Computed values

Formula, Space group, Case, Theory, V/N [A^3/atom], expt.
In2AlGaS2Se2, "Pm, No. 6", -, SCAN+rVV10, 25.5, -
Ga4BAs5, "R3m, No. 160", uniaxial strain ∥ [11-20]: +0.5%, r²SCAN, 21.0, -
magnesium telluride, "R3m, No. 160", -, PET-OMat-S (machine-learned potential), 34.5, MgTe (P63mc): volume = 33.00 Å³/atom (diffraction)
MgLaPtAu, R3m, -, PET-MAD-S 1.6 (machine-learned potential), 22.3, -
TiIr intermetallic, "Cmmm, No. 65", -, HSE, 14.7, TiIr (P4/mmm): volume = 15.21 Å³/atom (diffraction)
Y4Ir3Pd intermetallic, "P4/mmm, No. 123", -, rMS-RPBEl, 20.3, -
magnesium mercury sulfide MgHg2S3, "Cc, No. 9", -, PET-OMat-S (machine-learned potential), 25.6, -
magnesium mercury fluoride MgHgF4, "P4/mmm, No. 123", -, GGA-PBEsol, 12.1, -
PbO2, C2/m, -, SevenNet-l3i5 (machine-learned potential), 15.2, PbO2 (P42/mnm): volume = 13.87 Å³/atom (diffraction)
BaAgGa3, Fmm2, -, HISS, 23.1, -
lanthanum iron antimonide La3FeSb, "P4mm, No. 99", -, GGA-PBEsol, 27.4, -
barium bismuth oxide Ba4Bi2O, "I4mm, No. 107", -, mBEEF, 38.1, -
scandium tin sulfide Sc2SnS4, "C2/m, No. 12", -, r²SCAN, 23.5, -
lutetium pyrosilicate, "Fd-3m, No. 227", -, GGA-PBEsol, 9.8, "Lu2Si2O7 (C2/m): volume = 12.51 Å³/atom (293 K, diffraction)"
Ba2BeN2, I4/mmm, -, PET-OMat-S (machine-learned potential), 21.0, -
Sr6Bi3IBr2, C2/m, +3% biaxial strain in the (001) plane, GGA-PBEsol, 38.1, -
silver copper gallium selenide AgCuGa2Se4, "I-4, No. 82", pressurized to 6 GPa, PET-OMAD-S (machine-learned potential), 21.1, -
magnesium orthosilicate, "Fd-3m, No. 227", -, PET-MAD-S 1.6 (machine-learned potential), 9.4, volume = 9.36 Å³/atom (diffraction)
TiSi5C6, "P3m1, No. 156", -, GGA-PBEsol, 10.8, -
calcium rhodium indium germanide CaRh3InGe, "P-6m2, No. 187", -, PET-OMAD-S (machine-learned potential), 18.1, -
GeSbSe3, "R-3, No. 148", -, SevenNet-l3i5+D3(BJ) (machine-learned potential), 25.9, -
MgZnPb2As4, I-4, -, HISS, 27.3, -
In3BPSb3, "R3m, No. 160", -, r2SCAN+SOC, 28.4, -
Pt2CuAl intermetallic, "P4/mmm, No. 123", -, vdW-DF-cx, 13.9, -
CrIr3 intermetallic, "Pm-3m, No. 221", -, vdW-DF2, 15.1, -
NbVW2, F-43m, -, PET-OMAD-S (machine-learned potential), 15.5, -
HfNi2Cu, I4/mmm, -, LAK, 13.6, -
Hf4AuZnN2, P-6m2, -, r²SCAN, 15.7, -
PbCd2SeS2, Cm, -, MS1, 29.9, -
V3Cu2 intermetallic, "I4/mmm, No. 139", pressurized to 3 GPa, HISS, 12.2, -
PNO, Cc, +1% biaxial strain in the (001) plane, r²SCAN, 12.7, -
barium strontium titanium sulfide BaSrTiS4, "P21/m, No. 11", -, r²SCAN, 27.4, -